Calculations on Pb2ZrNbO6 (P4/mmm) (-2.25% uniaxial strain along [001]) with PBE yield a density of states within about 0.2 eV of the Fermi level of 0.363 states/eV per atom and a uniaxial stress, positive in tension of -5.872 GPa. With PBEsol, we obtain for a 2D form of Ge2SSe (uniaxial strain of +2% parallel to the shortest primitive vector) (remark: without LO-TO splitting) a highest zone-center phonon frequency of 315 cm⁻¹. With r2SCAN, we obtain for TaW3N4 (P-3m1, No. 164) a calculated band gap of 0.0 eV. Calculations on Ba2TiPbO6 (Amm2) (-4.5% uniaxial strain along [100]) with HSE06 yield a calculated smallest direct gap of 2.999 eV. With r2SCAN, we obtain for zinc-blende hafnium(IV) carbide a calculated band gap of 0.6 eV. With GFN1-xTB (tight binding), we obtain for NbW2ReS8 (Pmm2, No. 25) ((010) plane strained biaxially by -2.4%, remaining dimensions unchanged) (remark: doubtful: it relaxed to a cell whose proportions differ from the given one's by over 8%) a density of states within about 0.4 eV of the Fermi level of 0.461 states/eV per atom, an energy relative to the unstrained cell of 10.71 meV/atom and a mean in-plane stress, positive in tension of -4.419 GPa. With PBEsol, we obtain for RuSn2 (P42/mnm, No. 136) a volume of 23 Å³ per atom. When RuSn2 (I4/mcm) is measured, the volume is 19.37 Å³/atom (diffraction). With PET-MAD-S 1.6 (machine-learned potential), we obtain for Pb2AlNbO6 (P4/mmm, No. 123) (uniaxially strained by +1% along [110]) an energy relative to the unstrained cell of 0.966 meV/atom and a uniaxial stress, positive in tension of 2.540 GPa. Calculations on In5Bi3 (I4/mcm, No. 140) with PBE+D3 yield a density of states within about 0.4 eV of the Fermi level of 0.524 states/eV per atom. Calculations on 1T-HfSe2 (P-3m1) (+3.6% shear strain between [11-20] and [0001]) with PBE+D3(BJ) (remark: doubtful: the gap is so narrow that the bands may be inverted) yield a mean electron effective mass of 0.39 electron masses. With PBE, we obtain for Pu2C3-type Lu2C3 (I-43d) a density of states within about 0.4 eV of the Fermi level of 0.312 states/eV per atom. Calculations on CoNiB (Fmmm) (at 8 GPa) with PBEsol yield a density of states within about 0.2 eV of the Fermi level of 0.767 states/eV per atom, a spin polarisation near the Fermi level of -9.96 % and a largest spin moment on one atom of 0.499 μB.